DFT results

tetragonal AgFePd2 (space group P4/mmm) was studied in N12, where its volume per atom equals 14.6 Å³ per atom.

Within GGA-PBEsol, monoclinic AsIn3Sb2 (space group Cm) is found to have a volume per atom of 25.2 Å³ per atom.

orthorhombic CGeSn (space group Ima2) (at 9 GPa) was studied in r²SCAN, where its volume per atom equals 16.3 Å³ per atom.

monoclinic C5H10N2O6 (space group P21) (at 4 GPa) was studied in rVV10, where its volume per atom equals 7.6 Å³ per atom. When C5H10N2O6 (P21) at ambient pressure is measured, the volume is 9.01 Å³/atom (80 K, diffraction).

Within SevenNet-0 (machine-learned potential), tetragonal Au2CsO4P (space group I-42m) is found to have a volume per atom of 16.7 Å³ per atom.

monoclinic C3Ta2Zr2 (space group C2/m) (at 1.5 GPa) was studied in GGA-PBEsol, where its volume per atom equals 13.3 Å³ per atom.

monoclinic SbSe4Te (space group C2/c) (+1.5% biaxial strain in the (001) plane) was studied in r2SCAN+D3(BJ), where its volume per atom equals 27.3 Å³ per atom.

Within PET-OMat-S (machine-learned potential), tetragonal AlN7Sc6 (space group I4/mmm) is found to have a volume per atom of 11.2 Å³ per atom.